Calculated properties

* anhydrite (calcium sulfate) [Cmcm, #63]: r2SCAN+rVV10 calculated bandgap energy 6.91 eV
* Sc₂HfN₃ [C2/m, #12]: r2SCAN compression modulus 234 GPa
* CuHgInTe3 [Cm]: r2SCAN+rVV10 G 18 GPa, elastic modulus 48 GPa
* Ga₄Al₂O₉ [P3̄c1, #165]: r2SCAN density ρ 5.70 g/cc, signed distance to the hull of all other phases (positive above) 20 meV atom⁻¹, E_coh 5.41 eV atom⁻¹
* Co₇Ge₈TaTe₈ [P1, #1]: r2SCAN magnetic moment 0.00 μB per atom
* V₃C₂ [Cmcm, #63], C self-interstitial: r2SCAN difference in total cell magnetic moment (with minus without one interstitial C atom) 0.00 Bohr magnetons
* YCu8Ga7O16 [C2/m], no spin: r2SCANh calculated bandgap energy 2.20 eV
* chalcopyrite CuGaS2 [I-42d]: HISS calculated HISS band gap 2.72 eV, calculated HISS minimum direct gap minus fundamental gap 0.00 eV; vs measured: band gap 2.47 eV (295 K, E0(A) transition)
* Ni2V8O15 [C2/c]: r2SCAN+U max. atomic moment 1.63 Bohr magnetons, magnetisation μ_0M 0.47 T, abs((N_↑ − N_↓)/(N_↑ + N_↓)) at E_F 100 %, energy advantage of parallel spin alignment over the best alternative arrangement -28 meV per magnetic atom
* Rb₄CaCl₆ [R3̄c, #167]: r2SCAN+rVV10 density ρ 2.82 g/cc, signed distance to the hull of all other phases (positive above) -8 meV atom⁻¹, E_coh 3.67 eV atom⁻¹
* LiNi₃O₄ [C2/m, #12]: r2SCAN+U+rVV10 volume per atom 8.7 Å³ per atom
* Zr₆AuBi₂ [P6̄2m, #189]: r2SCAN volume per atom 23.1 Å³ per atom
* Hf₃Te(001) surface [P4/nmm, #129]: r2SCAN workfunction 4.04 eV
* ZrTiMo [Imma], (121) surface: r2SCAN workfunction 3.77 eV
* ZrSnO₄ [Cmmm, #65]: HSE06 calculated smallest valence-to-conduction band separation at the same k-point 3.96 eV, density ρ 6.10 g/cc, signed distance to the hull of all other phases (positive above) 35 meV atom⁻¹
* Cd2SnSiN4 [Pmn21]: DD-r2SCANH with spin-orbit coupling excess of the smallest direct bandgap over the fundamental bandgap at the DD-r2SCANH level 0.00 eV
* silicon monotelluride [Cmc2₁, #36]: G0W0 from r2SCAN calculated E_g (G0W0) 1.13 eV; vs measured: SiTe (amorphous): optical gap 1.24 eV (mobility edge to mobility edge transition, pump-probe reflectivity)
* CoAl₆Sn₂ [P6̄2m, #189]: PBEsol heat of formation -0.11 eV atom⁻¹
* ZrSi₂O₆(010) surface [C2/c, #15]: r2SCAN (remark: perhaps lowered by a distortion) surface energy γ 1.49 J/m²
* Rb₃InO₃(100) surface [P2₁/c, #14]: r2SCAN ionization potential (IP) 2.82 eV
* Ba₃Nb₂O₂(PO₄)₄ [P1̄, #2]: r2SCAN density ρ 4.08 g/cc, signed distance to the hull of all other phases (positive above) -5 meV atom⁻¹, E_coh 6.02 eV atom⁻¹
* CrB-type PrNi(010) surface, no spin: r2SCAN surface energy γ 0.70 J/m²
* Hf₂NbC₃ [P3̄m1, #164]: r2SCAN surface energy of the most stable facet and termination in the C-rich limit 1.70 J/m², electron work function for the energetically most favorable surface orientation and termination in the carbon-rich limit 3.63 eV
* Lu₇FeW₈O₃₂ [P1, #1]: r2SCAN+U calculated bandgap energy 1.04 eV
* Zr₂Zn₃Ga(112̄3) surface [R3̄m, #166]: r2SCAN workfunction 3.96 eV
* HgZn₂Se₃ [Cc, #9]: r2SCAN+rVV10 calculated bandgap energy 0.85 eV
* Tl₂BaSe₂ [R3̄m, #166]: r2SCAN+rVV10 volume per atom 33.3 Å³ per atom
* ScHf5N5 [C2/m]: r2SCAN magnetic moment 0.00 μB per atom
* NaSc₃S₄ [P6₃/mmc, #194]: r2SCAN elongation of the equilibrium morphology 1, equilibrium morphology flatness 1.25, weighted surface energy of the Wulff shape 0.809 J/m², 5 nm particle formation energy -1.929 eV atom⁻¹, equilibrium crystal shape (ECS) sphericity Ψ 0.92
* Ba₁₂La₈Ti₈Nb₇SbO₆₀ [P3m1, #156]: r2SCAN heat of formation -3.33 eV atom⁻¹
* K₂Cd₂O₃ [P2₁/c, #14]: G0W0 from r2SCAN, before the exciton calculated G₀W₀ quasiparticle gap (excitonic effects neglected) 2.15 eV
* CaCu5-type YbNi₅: r2SCAN elongation of the equilibrium morphology 1.1, equilibrium morphology flatness 1, area fraction of the dominant facet family in the Wulff shape 28 %, weighted surface energy of the Wulff shape 2.049 J/m², 5 nm particle formation energy 0.005 eV atom⁻¹, equilibrium crystal shape (ECS) sphericity Ψ 0.98